formula  space group  case  observed  functional  net magnetization [μB/atom]
RhCo  P63/mmc  -  -  PBEsol  1.14
LaCo2As2  I4/mmm  +1.5% equibiaxial strain in (001)  LaCo2As2 (I4/mmm): net moment = 0.176 μB/atom (with 1.98 Co atoms per formula unit, at 10 K, from the magnetisation in a field, on a polycrystal)  PBEsol  0.34
FePt2Ni  Cmmm  +1% equibiaxial strain in (001)  -  PBEsol  0.00
MgPtVO4  Imma  -  -  r2SCAN  0.29
wolframite nickel tungsten oxide  -  -2.4% [001] uniaxial strain  -  PBEsol  0.33
nickel (Ni)  Fm-3m  AFM stacking of FM (111) layers  Ni (fcc, Fm-3m): saturation moment per atom = 0.61 μB (0 K)  PBE  0.00
MnN  I-4m2  -1.5% biaxial strain in the (001) plane  -  PBE  0.00
MnGe3S2Se2  Imm2  +3% equibiaxial strain in (001)  -  PBE  0.62
Co5Ag6Al  P3m1  -  -  PBE  0.73
BaCaRuO4  I4mm  -  -  PBE  0.14
CoRhAs  P-62m  -  -  r2SCAN  0.45
neodymium copper oxide (Nd2CuO4)  I4/mmm  +1.5% [100] uniaxial strain  -  PBEsol  0.81
MnFeNi6  P4/mmm  -  -  WC  1.25
Mn2HgSn  Pmmm  -  -  PBE  0.00
CaPbRu2O6  I-42m  -  -  r2SCAN  0.40
manganese nickel nitride (Mn3NiN)  P4/mmm  +0.5% [110] uniaxial strain  -  PBE  0.93
MnFeGa  P63/mmc  -  -  r2SCAN  1.95
SrScCrO4  Pnma  -  -  r2SCAN  0.00
CsMnNiF6  Imma  -  -  r2SCAN  0.22
MoCrB4  P6/mmm  +2.25% [1-100] uniaxial strain  -  rSCAN  0.00
TiFe6Si6  P6/mmm  -  -  PBE  0.59
Co3Pd2Ni2  R3m  -0.8% equibiaxial strain in (0001)  -  PBE  1.03
MnCo4In  P63mc  -  -  PBE  1.58
tetrataenite (NiFe)  -  initially P4/mmm  Fe0.5Ni0.5 (alloy, Fm-3m): saturation moment per atom = 1.56 μB (single crystal, 300 K, disordered, volume magnetization)  r2SCAN  1.76
nickel hexathiohypodiphosphate (NiPS3)  C2/m  biaxially strained by +1.5% in the (001) plane, cell otherwise fixed  -  r2SCAN+rVV10  0.00
SRO327 (Sr3Ru2O7)  I4/mmm  -1% [100] uniaxial strain  -  PBE  0.33
Co  Fm-3m  -  saturation moment per atom = 1.7 μB (fcc, bulk phase value)  PBE  1.60
La2CoMnO6  P21/c  -  saturation moment per atom = 0.568 μB (powder, 5 K, vibrating-sample magnetometry at 5 T)  PBE+U  0.60
pyrochlore In2Mn2O7  -  FM ordering  -  PBE+U  0.55
Cr2OSI2  Pmm2  at 2 GPa  -  LDA  1.00
Fe3ZnC  Pm-3m  -  -  PBEsol  0.81
Ru3Co  Pmm2  -  -  PBEsol  0.11